First-principles data

At the PBE0@PBE level, a sheet of WMoTe4 in C2/m (2 layers) shows an E_vac − E_CBM of 3.15 eV.
At the r2SCAN level, Rh2As in Fm-3m shows an average DOS within approximately ±0.4 eV of the Fermi level of 0.367 states/eV per atom.
According to PBE, the (10-10) surface of wurtzite AlP in P63mc (10.1 Å film) has an IP of 5.70 eV.
According to PBEsol0, SnGeSi10 in Pm (remark: doubtful: it includes the strain energy of another functional's geometry) has a formation energy referenced to the P2/m phases of GeSi5 and SnSi5 of -0.246 meV atom⁻¹.
According to r2SCAN+D3(BJ), Ga6NP2As3 in Cm (remark: doubtful: it includes the strain energy of another functional's geometry) has an E_f of -0.36 eV atom⁻¹.
According to PBE, a (111) film of PtNi3 (about 8 Å thick, with Mn for the outermost Pt) has an average DOS within approximately ±0.2 eV of the Fermi level of 1.275 states/eV per atom, a spin polarization near EF of -67.95 % and a largest atomic spin magnetic moment of 3.721 μB.
At the PBE+D3(BJ) level, Se at the Cl position in trigonal ordered Hf0.5Zr0.5Br1.5Cl1.5 in P31m (11.1% Se-doped) shows a unit-cell parameter a of 6.591 Å, a c of 6.121 Å, an average nearest-neighbor distance at the 2-coordinate dopant site of 2.554 Å and a relative change in volume per atom of 0.598 %.
According to r2SCAN+D3(BJ), a sheet of InGaSe2 in P-3m1 (2 layers) (remark: doubtful) has an IP of 6.08 eV.
At the r2SCAN level, Nb at the Ta position in a sheet of tantalum diselenide (1 out of 12) shows a substitution energy E_sub of -0.38 eV.
At the HSE06@PBE level, a neutral O-site vacancy (site 1 of 4) in tetragonal ordered HfSn0.25Ge0.25Si0.5O4 in P-4m2 (24-atom host supercell) shows a calculated widest band gap in the vicinity of the Fermi level of 2.586 eV and a calculated HOMO-LUMO gap of 2.586 eV.
At the HSE06@PBE level, monoclinic HfSSe in Pm shows a calculated widest band gap in the vicinity of the Fermi level of 1.100 eV and a calculated HOMO-LUMO gap of 1.100 eV.
According to PBE, monoclinic ordered Hf0.5Ti0.5O2(1 0 0) surface in C2/m (d_slab = 5.1 Å) has a calculated bandgap of 2.84 eV. Experimentally, Hf0.5Ti0.5O2 (orthorhombic, Pbcn) has an optical gap of 3.42 eV (nanostructure, nanocrystalline sputtered film, allowed indirect transition, optical transmission).
At the HSE06@PBE level, rock-salt rubidium fluoride(0 0 1) surface (d_slab = 17.2 Å) shows a calculated minimum direct band gap of 6.794 eV. As measured, bulk RbF (Fm-3m) has a band gap of 10.3 eV.
At the LDA (VWN) level, γ′-TaCo3(1 1 1) surface (d_slab = 8.3 Å) (remark: doubtful: it includes the strain energy of another functional's geometry) shows a surface energy γ of 3.26 J/m².
According to LDA, the (11-20) surface of In2Al3P2As3 in R3m (6.1 Å film) has a calculated bandgap of 0.35 eV.
At the PBE level, a neutral Y-site vacancy in a sheet of Y2Te2S (35-atom host supercell) (remark: doubtful) shows a workfunction of 5.62 eV.
According to PET-MAD-S 1.6 (machine-learned potential), cubic rubidium hexaiodoplatinate in Fm-3m has a volume of 40.5 Å³/atom. In experiments on Rb2PtI6 (Fm-3m), the volume is 39.20 Å³/atom (diffraction).
According to PBEsol, tetragonal ordered HgS0.75Te0.25 in P-4m2 has a unit-cell parameter a of 4.291 Å and a c of 12.01 Å.
At the PBE level, trigonal YLuO3(11-20) surface in P3m1 (d_slab = 5.5 Å) shows a surface energy γ of 1.46 J/m².
According to SevenNet-0 (machine-learned potential), monoclinic MoTa2VO8 in Cm (remark: doubtful: the cell and its end members may not have kept one structure) has a formation energy referenced to the Cm phases of MoV3O8 and MoTa3O8 of -112.9 meV atom⁻¹.
According to SCAN, bcc indium(0 0 1) surface (d_slab = 11.5 Å) (remark: doubtful: it includes the strain energy of another functional's geometry) has a surface energy γ of 0.41 J/m². In the lab, In (I4/mmm) shows a mean surface energy of 0.63 J/m² (generally measured just below the melting point).
According to PBE+D3(BJ), Sb4S3Te3 in Cm has a CBM effective mass of 0.29 m_0.
According to PBEsol, tetragonal ordered CsCl0.5I0.5 in P4/mmm has a volume of 49.5 Å³/atom.
According to PET-OMAD-S (machine-learned potential), the (010) surface of Hf4NbC3N2 in Imm2 (9.0 Å film) has a surface energy γ of 1.69 J/m².
According to PBE, rhombohedral GdAgS2(11-20) surface in R3m (d_slab = 6.6 Å) has a calculated bandgap of 0.75 eV.
According to LDA, monoclinic ordered In0.8Al0.2P0.6Sb0.4 in Cm has a unit-cell parameter a of 7.302 Å, a unit-cell parameter b of 4.262 Å, a c of 17.64 Å, a density of 5.021 g/cc, an average nearest-neighbor distance of 2.555 Å and a Sb–neighbour distance averaged over the 4 closest atoms of 2.710 Å.
At the PBE level, Li4Ag4S3O in Imm2 shows a volume of 20.4 Å³/atom.
According to PET-OMAD-S (machine-learned potential), In at the Si position in tetragonal LiRh2Si2 in P4/mbm (1 out of 12) has a substitution energy E_sub of 1.33 eV.
At the PBEsol level, the (10-10) surface of PtAu in R-3m (4.9 Å film) shows a surface energy γ of 1.54 J/m².
At the PBE level, monoclinic TiVO4 in P21/m shows a largest atomic spin magnetic moment of 0.672 μB.
At the PBEsol level, P substituting for Si (site 2 of 5) in Pb3Si5 in Pmm2 (1 in 20) shows an average DOS within approximately ±0.4 eV of the Fermi level of 0.368 states/eV per atom.
According to PBEsol, the (010) surface of M'-YTaO4 in P2/c (16.3 Å film) has a surface energy γ of 0.74 J/m².